compound  space group  case  functional  remark  result  experiment
CaMg₂F₆  C2/m  -  r2SCAN  -  mass density 2.87 g/cm^3; energy above the lowest-energy combination of other phases 41 meV atom⁻¹; E_coh 5.13 eV/atom  -
Ti₂NbZn(110) surface  Fm3̄m  -  r2SCAN+rVV10  -  surface energy γ 2.18 J/m2  -
LaSeBr  P2₁/c  -  r2SCAN+rVV10  -  theoretical band gap 2.71 eV  -
Ga₂Te₂Se  Cc  -  HSE06  -  theoretical minimum direct band gap 1.94 eV  Ga2Te2Se (defect zincblende, vacancies without long-range order, F-43m): band gap = 1.27 eV (optical transmission and reflectance)
Ti₅CN₄  R3̄m  -  r2SCAN  -  average volume per atom 9.6 Å^3/atom  -
LiCdGaS3  Cm  (51-2) surface  r2SCAN  -  surface energy γ 0.52 J/m2  -
Cu2Mg(PO4)2  P1  -  HSE06  without scattering by spins  lattice thermal conductivity κa at 300 K (Boltzmann transport, HSE06 hybrid functional) 7.80 W/m-K; lattice thermal conductivity κb at 300 K from HSE06 BTE calculations 5.49 W/m-K; HSE06 κph(300 K) along the crystallographic c axis from the Peierls–Boltzmann equation 6.45 W/m-K; directionally averaged lattice thermal conductivity κL of the isotopically pure crystal at 300 K from the HSE06 phonon BTE 6.59 W/m-K; largest principal value of the lattice thermal conductivity tensor at 300 K (HSE06, phonon BTE) 8.48 W/m-K  -
PuPtP  P63/mmc  -  r2SCAN  -  maximum local moment m_max 4.89 μB; net magnetization 0.00 T; unsigned degree of spin polarisation at EF 0.00 %; energy change from FM to the most stable non-FM ordering -6 meV per magnetic atom  -
Sc6As3Se2  C2/m  spin-orbit: if heavy  r2SCAN  -  electrical resistivity due to phonon scattering at 300 K in the direction of highest conductivity (r²SCAN plus any spin-orbit coupling correction) 33.50 μΩ cm; ρ_max/ρ_min over directions (r2SCAN, SOC-corrected where applicable) 1.12; Ziman resistivity ρe-ph at T = 77 K (r²SCAN plus SOC correction, if any) 4.29 μΩ cm; r2SCAN phonon-limited temperature coefficient of resistivity α at 300 K with any correction for spin-orbit coupling 0.377 % per K; τ_Drude (300 K, r2SCAN, SOC-corrected where applicable) 16.0 fs; Drude plasma frequency from r2SCAN, SOC-corrected where applicable 2.97 eV  -
Zr₄AlC₂  Cmcm  -  r2SCAN, Reuss's bound at 300 K  -  Reuss bulk modulus KR at 300 K (r2SCAN) 147.5 GPa  -
NbI₂Cl₂(010) surface  Immm  -  r2SCAN+rVV10  -  surface energy γ 0.16 J/m2  -
BaCd₄Ge₂  P4₂/mnm  -  PBEsol with the coupling to phonons  -  Sommerfeld constant γ 10.91 mJ/(mol K²)  -
CuZnGaSe₃  Cm  -  r2SCAN  -  average volume per atom 22.1 Å^3/atom  -
BiZrO4  P-1  (001) surface  r2SCAN+rVV10  -  surface energy γ 1.11 J/m2  -
Hf₃Si₂  P4/mbm  -  the Boltzmann equation for a metal (r2SCAN, scaled by Ziman's formula, with PBEsol's spin-orbit correction)  -  Ziman resistivity ρe-ph at T = 77 K (r²SCAN plus SOC correction, if any) 5.94 μΩ cm  -
Sr2ZnMoO6  P21/c  -  r2SCAN  -  enthalpy of formation -2.59 eV/atom  -
zinc-blende GaSb  F-43m  -  r2SCAN+rVV10  -  average volume per atom 28.4 Å^3/atom  -
BaCu2O3  Cmmm  temperature: 300  HSE06  -  four-phonon scattering fraction for heat-carrying phonons at 300 K (BTE, HSE06) 7.6 %; phonon mean-free-path at a normalised accumulated thermal conductivity of 0.5 at 300 K (Peierls–Boltzmann equation, HSE06) 12.2 nm  -
Cs₂PSe₅  P1̄  -  r2SCAN+rVV10  -  average volume per atom 34.6 Å^3/atom  -
CoPtAl  Cmcm  -  r2SCAN  -  mass density 11.52 g/cm^3; energy above the lowest-energy combination of other phases 141 meV atom⁻¹; E_coh 5.25 eV/atom; DOS at the Fermi level 0.39 per eV per atom  -
Ba₅SbTe₂I₂  C2/m  -  r2SCAN+rVV10  -  G 16 GPa; modulus of elasticity 40 GPa  -
ringwoodite (Mg₂SiO₄)  -  temperature: 300  HSE06  -  HSE06 κph(300 K) along the crystallographic c axis from the Peierls–Boltzmann equation 30.25 W/m-K  Mg2SiO4 (forsterite, Pnma): thermal conductivity = 3.3 W/(m K) (ceramic)
Zn2Ti3O8  P63mc  -  Boltzmann equation in r2SCAN+U  -  wave-like tunneling fraction of the lattice thermal conductivity at 300 K from the Boltzmann transport equation with r2SCAN+U 21.69 %; r2SCAN+U anisotropy ratio (max/min) of the lattice thermal conductivity at 300 K 1.43; lattice thermal conductivity κl along the lowest-conductivity direction, calculated with r²SCAN+U at 300 K 3.08 W/m-K; mean phonon Γ/ω (r2SCAN+U, 300 K) 5.1 %; r2SCAN+U BTE lattice thermal conductivity κ_lat at 300 K, averaged over x, y and z 3.96 W/m-K  -
HfSiS  P4/nmm  -  r2SCAN  -  second-highest principal plasma energy divided by the highest 1; α_sol (flat surface) 54 %; daylight transmittance at a film thickness of 200 nm 0.00 %; localized surface plasmon resonance quality factor −ε1/ε2 at 555 nm 0.00; R at 555 nm 43 %; reflectance difference between polarizations at 555 nm 2 points  -
Ca₃ErPd₄  Im3̄m  spin-orbit: if heavy  r2SCAN  -  electrical resistivity due to phonon scattering at 300 K in the direction of highest conductivity (r²SCAN plus any spin-orbit coupling correction) 8.37 μΩ cm; ρ_max/ρ_min over directions (r2SCAN, SOC-corrected where applicable) 1.00; Ziman resistivity ρe-ph at T = 77 K (r²SCAN plus SOC correction, if any) 1.82 μΩ cm; r2SCAN phonon-limited temperature coefficient of resistivity α at 300 K with any correction for spin-orbit coupling 0.343 % per K; τ_Drude (300 K, r2SCAN, SOC-corrected where applicable) 26.3 fs; ħω_p (r²SCAN) 4.72 eV  -
NbRu  P4/mmm  -  r2SCAN  -  enthalpy of formation -0.21 eV/atom  -
NaAlP2S6  P-31c  -  HSE06  -  theoretical band gap 3.61 eV  -
Ga₂TeSe₂  I4₁md  -  Boltzmann equation in r2SCAN  -  lattice thermal conductivity anisotropy ratio κ_max/κ_min at 300 K (BTE, r2SCAN) 1.05; smallest eigenvalue of the κL tensor at 300 K (r2SCAN-BTE) 2.90 W/m-K; mean relative phonon linewidth at 300 K (r2SCAN) 1.2 %; directionally averaged lattice thermal conductivity κL at 300 K from the r2SCAN phonon BTE 2.99 W/m-K  -
KGaTe₂  I4̄2d  -  HSE06  -  theoretical band gap 2.12 eV  -
MgZn₂Se₃  Imm2  -  ensemble Monte Carlo (on r2SCAN's valleys corrected by HSE06)  -  electron v_avg from x = 0 to 50 nm under an applied field of 100 kV/cm 2.91 10⁷ cm/s; electron drift velocity at 100 kV/cm 1.20 10⁷ cm/s  -
CaB₂C₆  Fmm2  -  Boltzmann equation in r2SCAN  -  off-diagonal share of the lattice thermal conductivity at 300 K from r2SCAN Boltzmann transport 0.92 %; lattice thermal conductivity anisotropy ratio κ_max/κ_min at 300 K (BTE, r2SCAN) 8.26; smallest eigenvalue of the κL tensor at 300 K (r2SCAN-BTE) 10.13 W/m-K; average phonon broadening relative to mode frequency at 300 K from the BTE with the r2SCAN functional 0.94 %; directionally averaged lattice thermal conductivity κL at 300 K from the r2SCAN phonon BTE 55.68 W/m-K; average lattice thermal conductivity at 300 K for a grain size of 20 nm (r2SCAN) 21.4 W/m-K  -
BaO₃  Aea2  -  r2SCAN  -  average volume per atom 16.8 Å^3/atom  -